Calculations on CdI (No. 164) with r2SCAN+rVV10 yield an energy of formation of -0.5 eV per atom. With DFT-PBE, we obtain for Ta2RhB2 (P4/mnc) a calculated band gap of 0.0 eV. In experiments on BPO4 (P3121), the volume is 9.48 Å³/atom (diffraction). Calculations on quartz-type BPO4 (compare: structure) with DFT-PBE yield a volume in PBE of 10.00 Å³ per atom and a formation energy in PBE of -2.240 eV per atom. With r2SCAN+rVV10, we obtain for CsMnWBr6 (No. 216) a largest atomic moment of 4.46 μB and a magnetisation of 0.00 T. With DFT-r2SCAN, we obtain for Li4CoFe3O8 (No. 166) a volume of 9 Å³ per atom. With r2SCAN+U+rVV10, we obtain for Mn(BF4)F2 (No. 4) an energy of formation of -2.9 eV per atom. With DFT-r2SCAN, we obtain for ZnHfF6 (Fm-3m) a volume of 16 Å³ per atom. Calculations on TaV2B4P (No. 187) with DFT-r2SCAN yield a shear modulus of 220 GPa and a Young's modulus of 519 GPa.